Computed values

We ran r2SCAN+rVV10 on SnP2Se3S3 (space group R3) and found that its bulk modulus B0 is 23 GPa.
We ran DFT (r2SCAN) on Ge1 Sb4 Sn1 Zn2 (space group I-4) and found that its bulk modulus B0 is 50 GPa.
We ran DFT (r2SCAN) on Li1 O3 V1 (space group R3c) and found that its bulk modulus B0 is 107 GPa.
When La3As2Te (space group C2/m) is calculated with DFT (r2SCAN), the bulk modulus B0 is 66 GPa.
We ran r2SCAN+rVV10 on Ca4 Ga1 Sn3 (space group Pmm2) and found that its bulk modulus B0 is 44 GPa.
We ran DFT (r2SCAN) on Ir7 Sc4 Si6 (space group Im-3m) and found that its bulk modulus B0 is 204 GPa.
We ran DFT (r2SCAN) on Au2 Pb2 Pd1 (space group R-3m) and found that its bulk modulus B0 is 86 GPa.
When jeppeite (K2Ti6O13) (space group C2/m) is calculated with DFT (r2SCAN), the bulk modulus B0 is 128 GPa.
We ran DFT (r2SCAN) on Be1 C2 V4 (space group Cmcm) and found that its bulk modulus B0 is 226 GPa.
When Ir2 Mg3 P2 (space group Cmcm) is calculated with DFT (r2SCAN), the bulk modulus B0 is 121 GPa.
We ran DFT (r2SCAN) on CdZnTeSe (space group R3m) and found that its bulk modulus B0 is 50 GPa.
We ran r2SCAN+U on Bi2Fe2Al2O9 (space group Pbam) and found that its bulk modulus B0 is 101 GPa.
When Ca1 Cd4 O5 (space group I4/m) is calculated with DFT (r2SCAN), the bulk modulus B0 is 141 GPa.
When Nb6 Zn7 (space group R-3m) is calculated with DFT (r2SCAN), the bulk modulus B0 is 162 GPa.
When Ga2CS (space group I-42d) is calculated with DFT (r2SCAN), the bulk modulus B0 is 115 GPa.
When Ca1 Fe1 Mg30 O32 (space group P4/mmm) is calculated with r2SCAN+U, the bulk modulus B0 is 164 GPa.
When theta-Ni2Si is calculated with DFT (r2SCAN), the bulk modulus B0 is 228 GPa. As measured, Ni2Si (orthorhombic Pbnm, Pnma) has a bulk modulus of 147 GPa (x-ray diffraction).
When NiMnSb2O6 (space group C2/c) is calculated with r2SCAN+U, the bulk modulus B0 is 94 GPa.
We ran r2SCAN+rVV10 on Cd1 S1 Se1 Zn1 (space group R3m) and found that its bulk modulus B0 is 63 GPa.
We ran DFT (r2SCAN) on O2 Ti3 (space group R-3c) and found that its bulk modulus B0 is 216 GPa.
When Ge1 Ir1 Sc1 (space group Pnma) is calculated with DFT (r2SCAN), the bulk modulus B0 is 166 GPa.
We ran r2SCAN+rVV10 on As4 Sc5 Te1 (space group Immm) and found that its bulk modulus B0 is 89 GPa.
When As1 In1 Te1 Zn1 (space group R3m) is calculated with DFT (r2SCAN), the bulk modulus B0 is 53 GPa.
We ran DFT (r2SCAN) on Ge2 Mg1 O5 (space group Cmcm) and found that its bulk modulus B0 is 188 GPa.
When NiAs-type TiSb (space group P63/mmc) is calculated with DFT (r2SCAN), the bulk modulus B0 is 94 GPa.
We ran r2SCAN+rVV10 on Rh1 Sc1 Te1 (space group F-43m) and found that its bulk modulus B0 is 125 GPa.
We ran DFT (r2SCAN) on Co1 Ga1 Hf1 (space group P-62m) and found that its bulk modulus B0 is 156 GPa.
We ran r2SCAN+U on LiNiPO4 (space group Pnma) and found that its bulk modulus B0 is 111 GPa. When LiNiPO4 (Pnma) is measured, the bulk modulus is 94 GPa (powder, synchrotron XRD in a diamond anvil cell to 39.7 GPa).
We ran DFT (r2SCAN) on Cd1 Nb2 Ru3 (space group P4/mmm) and found that its bulk modulus B0 is 196 GPa.
We ran r2SCAN+U on clinopyroxene MnGeO3 and found that its bulk modulus B0 is 116 GPa.
We ran DFT (r2SCAN) on In1 Na1 Nb1 O12 P3 (space group R3c) and found that its bulk modulus B0 is 99 GPa.
We ran r2SCAN+rVV10 on Cd5 S4 Se1 (space group I-4) and found that its bulk modulus B0 is 61 GPa.